{"formula": "In3AlGa2P3As3", "sg": "P31m, No. 157", "case": "-0.5% biaxial strain in the (0001) plane", "xc": "PET-OMAD-S (machine-learned potential)", "volume [Å³/atom]": 24}
{"formula": "wurtzite zinc oxide", "case": "+2.4% uniaxial strain along [0001]", "lab value": "unstrained ZnO (P63mc): volume 11.80 Å³/atom (diffraction)", "xc": "CHGNet 0.3.0 (machine-learned potential)", "volume [Å³/atom]": 13}
{"formula": "Ta3Nb3AsP5", "sg": "Cm", "case": "-2.4% uniaxial strain along [001]", "xc": "PBEsol", "volume [Å³/atom]": 16}
{"formula": "NbSiC2", "sg": "P-4m2, No. 115", "xc": "PBE", "volume [Å³/atom]": 12}